Calculated properties

## PbSn2Si (space group R3m), +2% strain along [0001], no Poisson relaxation
DFT (PBEsol) results
theoretical electronic band gap: 0.0 eV

## ordered Sn0.5Si0.5C (space group R3m)
DFT (PBE) results
mean atomic volume: 13 Å3/atom

## RuNi (space group R-3m)
DFT (LDA) results
DOS near EF (about ±0.2 eV): 1.250 states/eV per atom
avg. Fermi velocity vF: 3.874 10⁵ m/s

## In3Sc2YN6 (space group Cm)
HSE03 results
theoretical electronic band gap: 2.3 eV

## wurtzite GaAs (space group P63mc)
DFT (PBEsol) results
theoretical min. direct gap: 0.438 eV
expt.: GaAs (cubic, F-43m): band gap 1.42 eV (direct)

## Zr2TiN3 (space group P-3m1)
PET-MAD-S 1.6 (machine-learned potential) results
enthalpy of formation: -1.9 eV/atom

## Mo3WS8 (space group Imm2), +2% biaxial strain in the (010) plane
r2SCAN+D3(BJ) results
d_max from S to its first coordination shell: 2.426 Å
strain along the (010) plane normal: -0.725 %

## ZrN (space group Fm-3m), in the InN lattice
DFT (PBE) results
DOS(EF): 0.372 states/eV per atom
avg. Fermi velocity vF: 9.444 10⁵ m/s
modulus of rigidity (Hill average): 123.4 GPa
modulus of elasticity (Hill average): 301.7 GPa
elastic stiffness c11: 374.0 GPa
elastic stiffness c12: 84.45 GPa
expt.: unstrained ZrN (Fm-3m): shear modulus 160 GPa, C11 471 GPa (295 K, neutron scattering); unstrained ZrN (fcc, Fm-3m): Young's modulus 510 GPa; unstrained ZrN (rock salt, Fm-3m): C12 88 GPa